DFT results

Within r2SCAN+rVV10, SnTe (Cmcm) is found to have a calculated VBM–CBM gap of 0.00 eV. In experiments on SnTe (Fm-3m), the band gap is 0.3 eV (0 K).
Within r2SCAN+rVV10, LiGaSe₂ (Pna2₁) is found to have a V/N of 23.1 A^3/atom. Experiment gives it a volume of 22.98 Å³/atom (diffraction).
Y₄TeS₅ (C2) was studied in r2SCAN+rVV10, where its shear elastic modulus equals 25 GPa and its Young's modulus of elasticity equals 67 GPa.
GdIn13TeSe20 (P1) was studied in HSE06, where its calculated VBM–CBM gap equals 1.33 eV.
The (101̄1) surface plane of Chevrel-phase Mo₃Se₄ was studied in r2SCAN, where its r2SCAN molecular adsorption energy of NH₃ equals -1.28 eV.
Within HSE06, HfB₄O₈ (C2/c) is found to have a calculated VBM–CBM gap of 5.69 eV.
Within r2SCAN+rVV10, the (110) surface of TcIn26P26Se (F-43m) is found to have an E_vac − E_F of 4.24 eV.
Within r2SCAN, CaYNi4 (R-3m) is found to have a compression modulus of 112 GPa.
The (010) surface plane of Pb₃O₅ (Cmce) was studied in r2SCAN, where its CO adsorption energy (ΔE_ads) at a cationic metal or metalloid center equals -0.21 eV.
Within r2SCAN, Pd10AgAu5In2Sn2 (C2/m) is found to have a V/N of 16.6 A^3/atom.
Within r2SCAN+rVV10, Cs₁₀Mg₇Zn₃As₁₀ (C222) is found to have a formation energy per atom of -0.76 eV/atom.
Within r2SCAN, Cu₁₅O₈ (R3̄m) is found to have a total magnetic moment per atom of 0.00 μ_B/atom.
The (210) surface of NbNi4As2 (P42/mnm) (no spin) was studied in r2SCAN, where its surface energy σ equals 1.60 J m⁻².
Within r2SCAN, the (001) surface plane of Pt₄AgAu (C2/m) is found to have an E_vac − E_F of 4.94 eV.
Within r2SCAN, the (202̄3) surface plane of Pt₂Ge (P6₃/mmc) (remark: perhaps lowered by a distortion) is found to have a surface energy σ of 1.26 J m⁻².
Mg₂Ti₇O₁₅ (P2₁/m) was studied in r2SCAN, where its shear elastic modulus equals 75 GPa and its Young's modulus of elasticity equals 199 GPa.
TiNb₂O₆ (P4₂/mnm) was studied in r2SCAN, where its total magnetic moment per atom equals 0.22 μ_B/atom.
Within r2SCAN+rVV10, the (213̄1) surface plane of SF₆ (P3̄m1) is found to have a surface energy σ of 0.12 J m⁻².
Within PBEsol, Ca₂BiScO₆ (P2₁/c) is found to have a total magnetic moment per atom of 0.00 μ_B/atom.
The (001) surface plane of Cs₃C₁₄ (C2/m) was studied in r2SCAN, where its surface energy σ equals 0.02 J m⁻².
Within r2SCAN, TiCoSi (Pnma) is found to have a shear elastic modulus of 106 GPa and a Young's modulus of elasticity of 267 GPa.
The (116) surface plane of Al₃SbP₂ (P4̄m2) was studied in r2SCAN+rVV10, where its E_vac − E_VBM equals 5.44 eV.
Within HSE06, Ta₂O₅ (C2/m) is found to have a calculated minimum vertical gap between the valence and conduction bands of 4.15 eV. In experiments on Ta2O5 (Amm2), the band gap is 4.0 eV (powder, diffuse reflectance).
Within r2SCAN, ScVRu₂ (P4/mmm) is found to have a mass density of 8.38 g/cm³, a decomposition energy ΔE_d (compound minus competing phases) of -23 meV/atom, a cohesive energy E_c of 5.84 eV/atom and an electronic density of states at the Fermi level N(E_F) of 0.29 per eV per atom.